DFT results

Within PBE, rhombohedral Ge5SiN8 (#166) is found to have an E_f of -0.10 eV/atom.
full-Heusler MnCo2Si was studied in LDA (remark: doubtful: it includes the strain energy of another functional's geometry), where its E_f equals -0.44 eV/atom. When it is measured, the formation enthalpy is -169 kJ/mol (at 298 K, by direct synthesis calorimetry).
trigonal SnPtS2Se2 (#156) was studied in rev-vdW-DF2, where its E_f equals -0.41 eV/atom.
HfGeSi2O8 (Pmmm) was studied in SevenNet-0 (machine-learned potential), where its E_f equals -2.47 eV/atom.
Within LDA, tetragonal TiSi5N8 (#82) is found to have an E_f of -1.34 eV/atom.
hexagonal NaInPCl (#187) was studied in PBE, where its E_f equals -0.34 eV/atom.
Within MACE-MPA-0 (machine-learned potential), tetragonal Mg2SnCdS4 (#123) is found to have an E_f of -0.86 eV/atom.
Within r²SCAN+rVV10, rhombohedral InGa4Sb5 (#160) (remark: doubtful: it includes the strain energy of another functional's geometry) is found to have an E_f of -0.18 eV/atom.